Computed values

Compound  Symmetry  Case  Functional  Remark  Result  lab value
Al2B4As3Sb3  P3m1  -  DFT (r2SCAN)  -  ρ 5.011 g/cm^3; mean distance to the closest neighbouring atom 2.234 angstrom; unit-cell edge length a 3.754 angstrom; mean Al-site bond distance (CN = 4) 2.418 angstrom  -
AcScWO6  P312  -  optB88-vdW  -  effective mass of electrons 2.21 m0  -
InGaAlSb3  Cm  -  DFT-PBEsol  -  volume per atom 30.7 Å³/atom  -
VHfS3Se  P3m1  -  rVV10  -  average DOS within approximately ±0.2 eV of the Fermi level 0.305 states/eV per atom; degree of spin polarisation around EF 87.99 %; largest local spin magnetic moment μ_spin 1.131 μB  -
TiO2(B)  -  +2.25% shear, axes [001] and [010]  MACE-MPA-0 (machine-learned potential)  -  strain energy 1.242 meV per atom; shear stress 1.436 GPa  -
Ba2Zn  Amm2  -  hybrid DFT (HSE06)  -  calculated E_gap 0.00 eV  -
FeIrSi8  Cmmm  -  SevenNet-0 (machine-learned potential)  without LO-TO splitting  top zone-centre optical mode 450 1/cm  -
B7N4P3  I-4m2  -  DFT-PBEsol  -  formation energy -0.56 eV per atom  -
GeNbSi2C3Sn  Cm  at the lattice parameters of GePbSi2C3Sn  DFT-PBEsol  -  average DOS within approximately ±0.2 eV of the Fermi level 0.478 states/eV per atom  -
Ru2PtNi  P4mm  -  SCAN  -  formation energy 0.00 eV per atom  -
KLi2SbS4  I-42m  -  DFT (r2SCAN)  -  εs 7.3  -
CdY2SiO6  R-3  at the lattice parameters of CdLa2SiO6  DFT (r2SCAN)  without LO-TO splitting  top zone-centre optical mode 687 1/cm  -
Sr2Au2ZnSi5  Amm2  uniaxial strain ∥ [100]: +0.5%  DFT (r2SCAN)  -  unit-cell edge length a 6.306 angstrom; lattice constant b 6.189 angstrom; unit-cell edge length c 10.13 angstrom; ρ 6.512 g/cm^3; mean distance to the closest neighbouring atom 2.677 angstrom; smallest first-neighbour distance of zinc 2.594 angstrom  -
TiS  P63/mmc  -  DFT-PBEsol  -  resistivity–mean free path product in the basal plane 14.95 10⁻¹⁶ Ω m²; product of resistivity and electron mean free path along the c direction 14.52 10⁻¹⁶ Ω m²  -
Ga2Se2S  Cm  -3% biaxial strain in the (100) plane  PET-OMAD-S+D3(BJ) (machine-learned potential)  -  volume per atom 20.0 Å³/atom  -
LaLu2F3At6  Cm  -  r2SCAN+D3(BJ)  -  formation energy -2.52 eV per atom  -
HfTiGe2C4  P3m1  -  DFT (r2SCAN)  -  volume per atom 13.3 Å³/atom  -
MoSnO4  P213  -1.5% biaxial strain in the (001) plane  DFT (r2SCAN)  without LO-TO splitting  top zone-centre optical mode 932 1/cm  MoSnO4 (P213): highest zone-centre phonon = 911 cm⁻¹ (nanostructure, Raman)
Mg2AgGaTe4  I-42m  +4.5% strain along [001], no Poisson relaxation  PET-OMAD-S (machine-learned potential)  -  strain energy 10.18 meV per atom; stress along the uniaxial loading direction (positive for tension) 2.245 GPa  -
Cs4Ca2TeS3  Cm  -  DFT (r2SCAN)  -  volume per atom 41.2 Å³/atom  -
LaPtSn  P-6m2  -3.6% biaxial strain in the (11-20) plane, other dimensions held  hybrid DFT (HSE06)  -  average DOS within approximately ±0.2 eV of the Fermi level 0.310 states/eV per atom; Fermi velocity averaged over the Fermi surface 6.198 10⁵ m/s; strain energy 40.45 meV per atom; average in-plane stress (σxx + σyy)/2 (tensile > 0) -8.070 GPa  -
Lu3CuO6  P-1  uniaxial strain ∥ [100]: +3%  MACE-MPA-0 (machine-learned potential)  -  strain energy 5.242 meV per atom; stress along the uniaxial loading direction (positive for tension) 4.418 GPa  -
Pb2HgSSe2  P3m1  -  SevenNet-0 (machine-learned potential)  -  softest optical mode frequency at q = 0 (negative if unstable) 11.49 1/cm  -
CdHgZnSe3  Cm  -  DFT (r2SCAN)  -  ρ 6.319 g/cm^3; mean distance to the closest neighbouring atom 2.554 angstrom; unit-cell edge length a 22.15 angstrom; lattice constant b 4.229 angstrom; unit-cell edge length c 7.308 angstrom; interaxial angle β in the conventional cell 109.2 °  -
Mg2SeI2  P-3m1  -  HSE06+BSE  -  n_BSE(589 nm) 2.439  -
NbWSSe3  P3m1  +0.8% equibiaxial strain in (0001)  rVV10  without LO-TO splitting  top zone-centre optical mode 356 1/cm  -
Cd2Zn2S3Se  Cmm2  uniaxial strain ∥ [010]: +2.4%  DFT-PBEsol  doubtful  εs 10.1  -
ZrNbAl4  F-43m  under biaxial strain of +1% in the (001) plane, other dimensions fixed  hybrid DFT (HSE06)  -  average DOS within approximately ±0.2 eV of the Fermi level 0.356 states/eV per atom; strain energy 3.408 meV per atom; average in-plane stress (σxx + σyy)/2 (tensile > 0) 3.237 GPa  -
CaCd3O4  Pmmm  -  MACE-MPA-0 (machine-learned potential)  -  Voigt–Reuss–Hill shear modulus 46.14 GPa; aggregate Young's modulus Y (VRH) 121.7 GPa; ν_VRH 0.319; aggregate compressional wave velocity VP 5.100 km/s; isotropic aggregate VS 2.627 km/s; θD^el 366.0 K  -
RbMg4P2Sb  P4/mmm  -  DFT (r2SCAN)  -  formation energy -0.69 eV per atom  -
Ag2LiSbTe4  I-42m  -  DFT-PBEsol  -  bulk elastic modulus 32 GPa  -
TaIrSn  F-43m  -  DFT (r2SCAN)  -  bulk elastic modulus 199 GPa  -